DFT results

CaH2O2, freestanding sheet, +1.5% equibiaxial in-plane strain
functional: PBE
ionization energy: 4.92 eV

AlNbO4 (P21/c)
functional: PBE
remark: doubtful
electron effective mass: 1.10 electron masses

W2SSe3, sheet, +0.8% uniaxial strain in its plane, at right angles to a shortest lattice vector
functional: HSE06@PBE
remark: doubtful
electron affinity: 3.55 eV

Mg2GeSiN4 (Pc), +1.6% [100] uniaxial strain, lateral dimensions fixed
functional: PET-MAD-S 1.6+D3(BJ) (machine-learned potential)
energy relative to the unstrained cell: 2.689 meV/atom
uniaxial stress, positive in tension: 4.897 GPa

BAlAs2 (P3m1)
functional: PBEsol
volume: 18.1 Å³ per atom

MnNF (Pmn21), -2% [001] uniaxial strain
functional: PBEsol
density of states within about 0.4 eV of the Fermi level: 0.528 states/eV per atom
spin polarisation near the Fermi level: -31.85 %
largest spin moment on one atom: 2.931 μB
energy relative to the unstrained cell: 1.116 meV/atom
uniaxial stress, positive in tension: -1.540 GPa

rock-salt HfC (Fm-3m), (001) biaxial strain, ε = +2%
functional: PBE
remark: without LO-TO splitting
highest zone-center phonon: 459 cm⁻¹

PdCoNi6 (P4/mmm)
functional: SevenNet-l3i5 (machine-learned potential)
bulk modulus: 221 GPa

Ga4TeSeS2 (P3m1), (0001) biaxial strain, ε = +1.6%
functional: PBE+D3(BJ)
lattice constant a: 3.835 Å
lattice constant c: 15.68 Å
density: 4.571 g/cm³
mean distance to the nearest neighbour: 2.463 Å
shortest distance from Se to its first shell of neighbours: 2.500 Å
longest distance from Se to its first shell of neighbours: 2.500 Å

TaNb4VN6 (P4/mmm), pressurized to 2.5 GPa
functional: PBEsol
density of states within about 0.4 eV of the Fermi level: 0.514 states/eV per atom
spin polarisation near the Fermi level: 5.48 %
largest spin moment on one atom: 0.715 μB

Pb2ZrSnO6 (I4mm)
functional: SevenNet-l3i5 (machine-learned potential)
remark: without LO-TO splitting
highest zone-center phonon: 745 cm⁻¹

B2 AuMg (Pm-3m), +3.6% uniaxial strain along [001]
functional: PET-OMat-S (machine-learned potential)
volume: 18.2 Å³ per atom
experiment: unstrained AuMg (Pm-3m): volume 17.31 Å³/atom (diffraction)

W3Fe (R-3m)
functional: revPBE
remark: doubtful: it includes the strain energy of another functional's geometry
formation energy: 0.16 eV per atom

WP (P-6m2), pressurized to 10 GPa
functional: PBEsol
density of states within about 0.2 eV of the Fermi level: 0.366 states/eV per atom
mean Fermi velocity: 7.051 10⁵ m/s

Zn5S3Te2 (I-4m2)
functional: PBE
density: 4.763 g/cm³
mean distance to the nearest neighbour: 2.467 Å
lattice constant a: 4.079 Å
lattice constant c: 28.43 Å
mean distance from the Zn site to its 4 nearest neighbours: 2.490 Å

Pb2ZrNbO6 (P4/mmm)
functional: WC
volume: 13.8 Å³ per atom